[HSE03] MoNiAl2 (space group Fm-3m), +1% isotropic strain within the (001) plane: calculated bandgap energy = 0.00 eV
[optB86b-vdW] As2Se3 (space group P-3m1): calculated bandgap energy = 0.41 eV [lab value: As2Se3 (amorphous): optical gap 1.76 eV (300 K, liquid quenched)]
[BEEF-vdW] FePt2 (space group C2/m): calculated bandgap energy = 0.00 eV
[rVV10] Zr3SeTe5 (space group P3m1), +0.8% isotropic strain within the (0001) plane: calculated bandgap energy = 0.00 eV
[HISS] Cu3Sn (space group P63/mmc): calculated bandgap energy = 0.00 eV [lab value: Cu3Sn (phase not stated): band gap 0 eV (a metal, no gap)]
[Hartree-Fock+SOC] BaPb2O3 (space group Immm): calculated bandgap energy = 6.98 eV
[HSE06 hybrid DFT] Cu2CdGeS4 (space group I-42m): calculated bandgap energy = 1.60 eV [lab value: Cu2CdGeS4 (orthorhombic wurtzite-like, Pmn21): band gap 2.05 eV (quoted from earlier experiment)]
[HSE12s] La2Cu2In (space group Immm): calculated bandgap energy = 0.00 eV
[evGW@r2SCAN] orthorhombic BaSi2 (space group Pnma), +1.6% biaxial strain in (010), no Poisson relaxation: calculated bandgap energy = 1.64 eV [lab value: unstrained BaSi2 (orthorhombic BaSi2 type, Pnma): band gap 1.3 eV (300 K, indirect)]
[rev-vdW-DF2] In5N2P2As (space group R3m), +2.4% biaxial strain in the (0001) plane, other dimensions held: calculated bandgap energy = 0.00 eV
[r2SCAN meta-GGA] In5P4Sb (space group I-4): calculated bandgap energy = 0.76 eV
[HSEsol] ordered Sc0.6In0.4N (space group Immm): calculated bandgap energy = 2.21 eV
[DFT (PBEsol)] MgZn2Se2Te (space group P3m1): calculated bandgap energy = 0.36 eV
[HSE06 hybrid DFT] ordered In0.75Al0.25Sb0.5As0.5 (space group R3m), +2.4% biaxial strain in (0001), no Poisson relaxation: calculated bandgap energy = 0.00 eV
[r2SCAN meta-GGA] FeMnO3 (space group R-3): calculated bandgap energy = 0.00 eV
[HSE12s] Si6Sn2CGe3 (space group Fmm2): calculated bandgap energy = 0.33 eV
[HSE06 hybrid DFT] L10 PtPd (space group P4/mmm), fixed MnPd cell: calculated bandgap energy = 0.00 eV
[HSE06 hybrid DFT] KNa2POS3 (space group Cm), at 0.5 gigapascals: calculated bandgap energy = 4.29 eV
[rSCAN] fcc Pd, uniaxially strained by +1.6% along [111]: calculated bandgap energy = 0.00 eV [lab value: unstrained Pd (Fm-3m): band gap 0 eV (a metal, no gap)]
[WC] Sc2RuNi (space group P4/mmm), at 5 gigapascals: calculated bandgap energy = 0.00 eV
[HISS+SOC] ordered AgGaS0.5Te1.5 (space group C2), at 4.5 gigapascals: calculated bandgap energy = 1.96 eV
[HSE06 hybrid DFT] Nb2Mo2V3CrC4 (space group I4mm): calculated bandgap energy = 0.00 eV
[HSE06 hybrid DFT] MgAuSn (space group F-43m), fixed MgCuSn cell: calculated bandgap energy = 0.00 eV
[DFT-LDA] LaIrZn (space group P-6m2), uniaxially strained by +2.4% along [1-100]: calculated bandgap energy = 0.00 eV
[HSE06 hybrid DFT] orthorhombic BeSiN2 (space group Pna21), -1.6% biaxial strain in the (001) plane: calculated bandgap energy = 6.36 eV
[SG4] W8Hg (space group I4/mmm), uniaxially strained by +3.6% along [001], zero transverse strain: calculated bandgap energy = 0.00 eV
[HSEsol] ZrSi (space group Fm-3m): calculated bandgap energy = 0.00 eV [lab value: ZrSi (B27, Pnma): band gap 0 eV (metallic, no gap)]
[HSE06 hybrid DFT] GaNbO4 (space group C2/m), +1.5% isotropic strain within the (001) plane: calculated bandgap energy = 5.07 eV
[HSE06 hybrid DFT] MgHgS2 (space group P3m1): calculated bandgap energy = 1.63 eV
[r2SCAN meta-GGA] CeSnO4 (space group P4/mmm), -4.5% biaxial strain in the (001) plane: calculated bandgap energy = 1.52 eV
[SCAN0] HBr phase III (space group Cmc21), at 1.5 gigapascals: calculated bandgap energy = 6.99 eV
[DFT-LDA] AgY2AsTe2 (space group I-4m2), fixed AgIn2AsTe2 cell: calculated bandgap energy = 0.40 eV